Computed values

r2SCAN run on B19 PtV finished: bulk modulus = 222 GPa
r²SCAN+rVV10 run on cesium calcium selenide Cs2CaSe2 in No. 72 finished: bulk modulus = 19 GPa
r2SCAN run on intermetallic TaFe4Ir in No. 156 finished: bulk modulus = 205 GPa
r2SCAN run on yttrium iridium silicide Y2IrSi in No. 38 finished: bulk modulus = 99 GPa
r²SCAN+rVV10 run on intermetallic Sr3CuAg2 in No. 63 finished: bulk modulus = 32 GPa
r2SCAN run on intermetallic BaAg2 in No. 191 finished: bulk modulus = 37 GPa
r2SCAN run on cesium lithium vanadium oxide Cs2LiVO4 in No. 36 finished: bulk modulus = 33 GPa
r2SCAN run on holmium rhodium germanide Ho2RhGe2 in No. 12 finished: bulk modulus = 106 GPa
r²SCAN+rVV10 run on AsB6 in No. 166 finished: bulk modulus = 193 GPa [measured: bulk modulus 150 GPa (powder, 300 K, synchrotron X-ray diffraction in a diamond anvil cell)]
r2SCAN run on BiInO6Te in No. 163 finished: bulk modulus = 138 GPa
r2SCAN run on AsO3Y in No. 160 finished: bulk modulus = 74 GPa
r²SCAN+rVV10 run on MgTi4Co5 in R-3m finished: bulk modulus = 153 GPa
r²SCAN+rVV10 run on As4Se8Si in No. 2 finished: bulk modulus = 17 GPa
PBEsol run on Ca7Mg(O2)8 in P1 finished: bulk modulus = 96 GPa
r²SCAN+rVV10 run on silver tin telluride Ag3SnTe4 in No. 121 finished: bulk modulus = 47 GPa